Ca3Ni4Si4 (Immm) | DFT (r2SCAN) | density 4.13 g/cm³ | energy above competing phases 39 meV/atom | cohesive energy 4.54 eV/atom | states at Fermi level 0.46 per eV per atom
Mg2CdZnS4 (I-42m) | r2SCANh | volume 22.4 Å³ per atom
ZrCu6Si2 (P4/mmm) | r2SCAN+rVV10 | calculated band gap 0.00 eV
A-La2O3 | r2SCANh | volume 16.4 Å³ per atom [measured: La2O3 (Ia-3): volume = 18.62 Å³/atom (diffraction)]
Ir8As23N (Pm), no spin | DFT (r2SCAN) | volume 18.9 Å³ per atom
Bi15Sc16RhO48 (R3) | DFT (r2SCAN) | volume 13.6 Å³ per atom
half-Heusler MgCuBi (F-43m) | DFT (r2SCAN) | calculated band gap 0.00 eV
Hf15NbC8N8 (P1) | DFT (r2SCAN) | density 12.88 g/cm³ | energy above competing phases 13 meV/atom | cohesive energy 7.80 eV/atom | states at Fermi level 0.21 per eV per atom
Ba4H6O(1 0 0) surface (P42/nmc) | DFT (r2SCAN) | surface energy 0.42 J/m²
Ruddlesden-Popper Sr3Fe2O6 | r2SCAN+U (on a learned potential's structures, which DFT didn't relax again where its forces were small, with any size correction from that potential's own relaxations) | migration barrier for interstitial Cu along the easiest path 0.302 eV
La4P2I3 (P-3m1) | r2SCAN+rVV10 | density 5.54 g/cm³ | energy above competing phases 8 meV/atom | cohesive energy 4.92 eV/atom | states at Fermi level 0.38 per eV per atom
Al9As8N (P1) | DFT (r2SCAN) | energy of the cheapest swap of two unlike atoms 3.75 eV
ZrTi2O6 (P1), (011) surface | DFT (r2SCAN) | surface energy 1.19 J/m²
NiAs2O6 (P-31m) | DFT (r2SCAN) | volume 9.7 Å³ per atom
Er4AlS2(0 1 2) surface (Cmcm) | DFT (r2SCAN) | surface energy 1.11 J/m²
Sr3(AsO4)2 (R-3m) | r2SCAN+rVV10 | bulk modulus 97 GPa